Simulation summary

[vdW-DF2] BaAl2HfO6 (R-3): volume = 15.4 Å³ per atom
[MACE-MPA-0 (machine-learned potential)] orthorhombic Ni3GeSe4 (Fmm2): volume = 19.8 Å³ per atom
[rVV10] trigonal ytterbium(II) chloride (P-3m1): volume = 27.2 Å³ per atom; vs experiment: YbCl2 (Pbca): volume = 25.61 Å³/atom (diffraction)
[GFN1-xTB (tight binding)] rhombohedral Ga7N2P3As2 (R3m): volume = 20.2 Å³ per atom
[PET-MAD-S 1.6 (machine-learned potential)] RbZnCdBO3Cl2 (R3), at 0.5 GPa: volume = 23.0 Å³ per atom
[r2SCAN+D3(BJ)] monoclinic tellurium dioxide (C2/c): volume = 15.3 Å³ per atom; vs experiment: TeO2 (P41212): volume = 14.66 Å³/atom (diffraction)
[r2SCAN meta-GGA] tetragonal In5Ag (I4/mcm), external pressure of 2 GPa: volume = 24.0 Å³ per atom
[DFT (PBEsol)] orthorhombic SnCuInS3 (Ama2): volume = 19.8 Å³ per atom
[HSE06 hybrid DFT] trigonal AlIn5P4As2 (P3m1), +2% (11-20) biaxial strain: volume = 26.4 Å³ per atom
[r2SCAN+SOC] tetragonal Cu8Li (I4/mmm): volume = 11.5 Å³ per atom
[HSE06 hybrid DFT] tetragonal Mo5Ti3 (P4/mmm), +2.4% (110) biaxial strain: volume = 15.8 Å³ per atom
[r2SCAN+rVV10] rhombohedral MoCdF6 (R-3): volume = 14.0 Å³ per atom
[MACE-MPA-0 (machine-learned potential)] YZnSbO (P4/nmm): volume = 20.2 Å³ per atom
[EAM (force field)] monoclinic Mo3Ti4 (C2/m), -3% (100) biaxial strain: volume = 16.1 Å³ per atom
[HSE06+D3] gamma-GaSe (R3m), +1.5% uniaxial strain along [11-20]: volume = 25.2 Å³ per atom; vs experiment: unstrained GaSe (P63/mmc): volume = 24.24 Å³/atom (diffraction)
[PET-OMat-S (machine-learned potential)] trigonal In2ZrHf3C2 (P3m1): volume = 18.0 Å³ per atom